DFT results

crystal  space group  case  method  result  experimental value
monoclinic Ra3SrN2F2  Cm, No. 8  -  r²SCAN  shear modulus 19 GPa; Young's modulus E 50 GPa  -
tetragonal ordered Mg0.25Cd0.25Zn0.5Se  I-4, No. 82  -  r²SCAN  calculated bandgap energy 1.95 eV  -
RbFeP2O7  P21/c  -  the RPA on the spins' coupling (on r2SCAN+U's orbitals)  RPA energy gain of ferromagnetic over antiparallel alignment -6 meV per magnetic atom  -
orthorhombic Ca3Co2O7  Cmc21, No. 36  -  r²SCAN  atomic volume 10.8 Å^3/atom  -
Ba3Br4Cl2  P1  -  r2SCAN+rVV10  formation enthalpy -2.74 eV/atom  -
trigonal Fe7Co2  P-3m1, No. 164  -  r2SCAN with spin-orbit coupling in second variation  orbital magnetic moment of the most magnetic atom (r2SCAN) 0.042 μ_B  -
Rb2InGe4As7  Cm  -  r2SCAN+rVV10  shear modulus 18 GPa; Young's modulus E 42 GPa  -
cubic Hg3Te2Cl2  I213, No. 199  -  G0W0 from HSE06  minimum direct G0W0 band gap (HSE06 starting point) 3.38 eV; minimum direct gap minus fundamental gap (G0W0 on HSE06) 0.00 eV  smallest direct gap = 2.82 eV (295 K, absorption edge)
orthorhombic NbFeGe  Ima2, No. 46  spin-paired calculation  r²SCAN  density 8.75 g/cm³; cohesive energy per atom 5.16 eV/atom; total DOS at the Fermi energy 0.694 per eV per atom  -
rhombohedral trinickel carbide  R-3c, No. 167  -  r²SCAN  density 8.15 g/cm³; formation energy with respect to competing phases 76 meV atom⁻¹; cohesive energy per atom 5.32 eV/atom; total DOS at the Fermi energy 0.67 per eV per atom  Ni3C (trigonal, R-3c): density = 7.957 g/cm³
tetragonal Ra2HCl2F  P4/nmm, No. 129  -  r²SCAN  shear modulus 17 GPa; Young's modulus E 45 GPa  -
orthorhombic Y2Rh2Au  Cmmm, No. 65  -  r²SCAN  atomic volume 20.9 Å^3/atom  -
tetragonal ordered In0.5Ga0.5N  I-42d, No. 122  -  r2SCAN+rVV10  calculated minimum direct band gap 0.77 eV  In0.5Ga0.5N (alloy, wurtzite, P63mc): band gap = 1.75 eV (film, 295 K, optical absorption)
hexagonal Sc5Sb3S  P63/mcm, No. 193  -  r²SCAN  shear modulus 53 GPa; Young's modulus E 133 GPa  -
tetragonal TlAuS2  P4/mbm, No. 127  -  r²SCAN  formation enthalpy -0.25 eV/atom  -
rhombohedral ZrTaC2  R-3m, No. 166  -  r²SCAN  magnetic moment per atom 0.00 μ_B/atom  -
WCo7  P-6m2  -  r²SCAN  magnetic moment per atom 1.10 μ_B/atom  -
rhombohedral ordered ZnTe0.5Se0.5  R3m, No. 160  -  GW (G0W0 from HSE06)  calculated bandgap energy 2.02 eV  ZnTe0.5Se0.5 (alloy, F-43m): band gap = 2.12 eV
orthorhombic CaMoO3(110) surface  Pnma, No. 62  -  r²SCAN  γ_surf 1.42 J/m2  -
rhombohedral Mo6Co7  R-3m, No. 166  -  r²SCAN  formation enthalpy 0.08 eV/atom  -
orthorhombic ZnAlON(010) surface  Pca21, No. 29  -  r²SCAN  γ_surf 1.13 J/m2  -
Sc2CdN  P63/mmc  -  r²SCAN  formation enthalpy -1.17 eV/atom  -
tetragonal Ba2Hg  I4/mmm, No. 139  -  optB86b-vdW  density 6.11 g/cm³; formation energy with respect to competing phases -8 meV atom⁻¹; total DOS at the Fermi energy 1.07 per eV per atom  -
tetragonal Hf2Ge  I4/mcm, No. 140  -  r²SCAN  calculated bandgap energy 0.00 eV  band gap = 0 eV (metallic, no gap)